{"formula": "Tl6SI4", "sg": "No. 128", "expt.": "volume 36.69 Å³/atom (293 K, diffraction)", "xc": "DFT (PBEsol)", "volume [Å³ per atom]": 36}
{"formula": "tetragonal triuranium silicide", "expt.": "volume 19.77 Å³/atom (diffraction)", "xc": "DFT-LDA", "volume [Å³ per atom]": 18}
{"formula": "Pb4FeSb6S14", "sg": "No. 14", "expt.": "volume 24.27 Å³/atom (296 K, diffraction)", "xc": "vdW-DF3-opt2", "volume [Å³ per atom]": 23}
{"formula": "Tm2CdS4", "sg": "No. 227", "xc": "DFT (PBE)", "volume [Å³ per atom]": 25}
{"formula": "tetragonal bismuth oxide bromide", "sg": "No. 129", "expt.": "volume 20.64 Å³/atom (diffraction)", "xc": "r2SCAN meta-GGA", "volume [Å³ per atom]": 22}
{"formula": "Heusler Pd2ZrAl", "sg": "Fm-3m", "xc": "revPBE+D3", "volume [Å³ per atom]": 16}
{"formula": "c-zirconium(IV) nitride", "expt.": "volume 10.94 Å³/atom (diffraction)", "xc": "r2SCAN0", "volume [Å³ per atom]": 11}
{"formula": "LuAg2", "sg": "No. 139", "xc": "RPBE", "volume [Å³ per atom]": 22}
{"formula": "K2Au2SnS4", "sg": "No. 2", "expt.": "volume 26.85 Å³/atom (diffraction)", "xc": "BEEF-vdW", "volume [Å³ per atom]": 30}
{"formula": "CsOH", "sg": "Cmc21", "xc": "r2SCAN0", "volume [Å³ per atom]": 18}
{"formula": "α-BaZn2As2", "expt.": "volume 23.19 Å³/atom (diffraction)", "xc": "B3LYP", "volume [Å³ per atom]": 25}
{"formula": "matlockite-type strontium chlorofluoride", "expt.": "volume 19.74 Å³/atom (diffraction)", "xc": "SCAN", "volume [Å³ per atom]": 19}
{"formula": "orthorhombic lanthanum scandate", "expt.": "volume 13.31 Å³/atom (diffraction)", "xc": "B3LYP", "volume [Å³ per atom]": 14}
{"formula": "TiBe12", "sg": "I4/mmm", "xc": "DFT (PBE)", "volume [Å³ per atom]": 9}
{"formula": "orthorhombic CaCl2", "sg": "Pnnm", "expt.": "volume 28.09 Å³/atom (diffraction)", "xc": "BLYP", "volume [Å³ per atom]": 30}
{"formula": "CuHg(SeO3)2", "sg": "P21/c", "expt.": "volume 14.51 Å³/atom (293 K, diffraction)", "xc": "DFT-LDA", "volume [Å³ per atom]": 14}